Calculated properties

Task: estimate the PBEsol result for SnSi7 (space group P3m1) (+1% biaxial strain in the (0001) plane).
Answer: DOS within ~0.2 eV of E$_{F}$ 0.092 states/eV per atom, ΔE vs. the undeformed cell 2.395 meV atom⁻¹ and average of the two in-plane principal stresses (tension taken as positive) 1.835 GPa

Q: What does LDA give for FeCoNi (space group P3m1) (+1% uniaxial strain along [0001])?
A: The DOS within ~0.2 eV of E$_{F}$ is 1.452 states/eV per atom, the ⟨v$_{F}$⟩ is 2.330 10⁵ m/s, the spin polarisation near the Fermi level is -35.21 % and the maximum spin magnetic moment on a single atom is 2.047 Bohr magnetons.

Task: estimate the optB88-vdW result for Sn$_{2}$NaAs$_{2}$ (space group R-3m).
Answer: DOS within ~0.2 eV of E$_{F}$ 0.340 states/eV per atom

Task: estimate the WC result for W$_{4}$Ta (space group Fmmm).
Answer: DOS within ~0.2 eV of E$_{F}$ 0.395 states/eV per atom

Q: What does PBE give for WNbSe$_{2}$Te$_{2}$ (space group P3m1)?
A: The DOS within ~0.2 eV of E$_{F}$ is 0.559 states/eV per atom.

Q: What does PBEsol give for AgIn (space group P3m1) (+0.8% biaxial strain in the (0001) plane) (remark: doubtful: the k-mesh, or the interpolation on it, may be too coarse)?
A: The DOS within ~0.2 eV of E$_{F}$ is 0.335 states/eV per atom.

Task: estimate the PBEsol result for CoFeMn$_{2}$ (space group Immm) ((001) plane strained biaxially by +2.4%) (remark: doubtful).
Answer: DOS within ~0.2 eV of E$_{F}$ 1.332 states/eV per atom, ⟨v$_{F}$⟩ 2.309 10⁵ m/s, maximum spin magnetic moment on a single atom 2.124 Bohr magnetons and ΔE vs. the undeformed cell 15.14 meV atom⁻¹

Task: estimate the PBE result for CdPbSeTe (space group Amm2).
Answer: DOS within ~0.2 eV of E$_{F}$ 0.119 states/eV per atom

Task: estimate the r2SCAN+D3(BJ) result for mercury(I) iodide (HgI) (space group F-43m).
Answer: DOS within ~0.2 eV of E$_{F}$ 0.818 states/eV per atom, ⟨v$_{F}$⟩ 3.624 10⁵ m/s and structural energy difference relative to the I4/mmm form 405.9 meV atom⁻¹

Q: What does r2SCAN give for η2-AlCu (space group C2/m) (+3% biaxial strain in the (001) plane, other dimensions held)?
A: The DOS within ~0.2 eV of E$_{F}$ is 0.201 states/eV per atom, the ΔE vs. the undeformed cell is 20.39 meV atom⁻¹ and the average of the two in-plane principal stresses (tension taken as positive) is 7.628 GPa.

Q: What does LDA give for orthorhombic iron tetraboride (at 2.5 GPa)?
A: The DOS within ~0.2 eV of E$_{F}$ is 0.332 states/eV per atom.

Task: estimate the r2SCAN result for Al$_{2}$CoMo (space group P4/mmm).
Answer: DOS within ~0.2 eV of E$_{F}$ 0.556 states/eV per atom and ⟨v$_{F}$⟩ 4.299 10⁵ m/s

Q: What does PBE give for Ba$_{2}$SbI (space group P4/mmm)?
A: The DOS within ~0.2 eV of E$_{F}$ is 0.168 states/eV per atom and the ⟨v$_{F}$⟩ is 3.066 10⁵ m/s.

Q: What does r2SCAN give for hexagonal close-packed iridium?
A: The DOS within ~0.2 eV of E$_{F}$ is 1.143 states/eV per atom and the ⟨v$_{F}$⟩ is 5.457 10⁵ m/s.

Q: What does revPBE+D3(BJ) give for AgZn (space group P4/mmm) (started as P4/mmm)?
A: The DOS within ~0.2 eV of E$_{F}$ is 0.236 states/eV per atom and the ⟨v$_{F}$⟩ is 14.62 10⁵ m/s.

Measurements on CaFe2As2 (I4/mmm) find a plasma energy of 1.86 eV (single crystal, in the basal plane, 300 K, ab-plane reflectance).
Task: estimate the PBEsol result for collapsed tetragonal Ca122.
Answer: DOS within ~0.2 eV of E$_{F}$ 0.481 states/eV per atom, isotropically averaged Drude plasma energy 3.187 eV, ab-plane unscreened plasma frequency 2.811 eV, intraband plasma frequency ω$_{p}$ (E ∥ c) 3.829 eV, orientation-averaged ρλ product 18.50 10⁻¹⁶ Ω m² and basal-plane ρλ 22.65 10⁻¹⁶ Ω m²